Computed values

1. C8H6BrN3O2 (P-1, no. 2), at 4 GPa: r2SCAN0 computed smallest direct gap 4.696 eV
2. SOI2 (P2_1/m, no. 11): HSEsol computed smallest direct gap 1.780 eV
3. C4Cl4S3 (P-1, no. 2), at 3 GPa: rVV10 computed smallest direct gap 1.407 eV
4. CuAlS2 (R-3m): HSE computed smallest direct gap 3.391 eV, hole mass (harmonic mean over directions) 0.639 m_e [lab value: CuAlS2 (I-42d): band gap 3.49 eV (300 K, optical); CuAlS2 (I-42d): hole mass 1.1 m_e (single crystal, heavy holes, topmost valence band V1, from exciton translation mass 1.0-1.3, exciton reflectivity analysis)]
5. Mg3N2 (magnesium nitride) (P-3m1, no. 164), under biaxial strain of +3% in the (11-20) plane, other dimensions fixed: r2SCANh computed smallest direct gap 2.571 eV [lab value: unstrained Mg3N2 (Ia-3): band gap 2.8 eV]
6. Mg2SiO4 (I4/mmm): GGA-PBEsol computed smallest direct gap 4.376 eV [lab value: Mg2SiO4 (Pnma): optical gap 8.4 eV (optical absorption and reflectivity)]
7. Ga4Al4TeSe7 (P3m1, no. 156), (0001) biaxial strain, ε = +0.75%: TASK computed smallest direct gap 2.288 eV
8. Sc6SeTe8 (P3m1, no. 156), (0001) biaxial strain, ε = -1%: HSE computed smallest direct gap 1.758 eV
9. MgSn2O3 (magnesium tin oxide) (C2/m, no. 12): DSH computed smallest direct gap 3.181 eV
10. C5H5NSe3 (P-1, no. 2), constrained to the C5H5NTe3 lattice: HSE06+D3(BJ) computed smallest direct gap 1.830 eV
11. SnClI (Pnma, no. 62), +1% [010] uniaxial strain, lateral dimensions fixed: HSE06@PBE computed smallest direct gap 3.117 eV
12. C14H14Cl2N2OZn (P-1, no. 2), at 2 GPa: HSE06+D3(BJ) computed smallest direct gap 2.649 eV
13. hexagonal Ga2S3: GGA-PBEsol computed smallest direct gap 1.625 eV [lab value: Ga2S3 (Cc): band gap 3.4 eV]
14. MgBi4O8 (magnesium bismuth oxide) (P-1, no. 2): HSE computed smallest direct gap 2.080 eV, median energy of the optical transitions 6.854 eV
15. BaGa2GeO6 (R-3): HSE computed smallest direct gap 5.420 eV
16. BiF3 (bismuth fluoride) (P6_3/mmc, no. 194), at 2.5 GPa: GGA-PBEsol computed smallest direct gap 5.303 eV
17. C10H14O4Pt (P-1, no. 2), under biaxial strain of -2.4% in the (001) plane, other dimensions fixed: DD-RSH-CAM computed smallest direct gap 5.560 eV
18. AlBN2 (R3m, no. 160), constrained to the GaBN2 lattice: QSGW computed smallest direct gap 6.305 eV
19. Y6ScInN8 (yttrium scandium indium nitride) (P2/m, no. 10), under biaxial strain of -1.5% in the (100) plane, other dimensions fixed: HSE computed smallest direct gap 1.424 eV
20. C10H10Fe (P2_1/c, no. 14): rVV10 computed smallest direct gap 2.475 eV
21. MgCdHg2Se4 (magnesium cadmium mercury selenide) (I-42m, no. 121), (110) biaxial strain, ε = +3%: HSE12s computed smallest direct gap 0.945 eV
22. In7P5As2 (I-4m2), +4.5% biaxial strain in the (100) plane: HSE computed smallest direct gap 0.344 eV
23. KB2AsO6 (R-3, no. 148): DD-PBE0 computed smallest direct gap 7.744 eV
24. ZnSe (zinc selenide): DFT-LDA computed smallest direct gap 1.249 eV [lab value: band gap 2.8 eV (cubic)]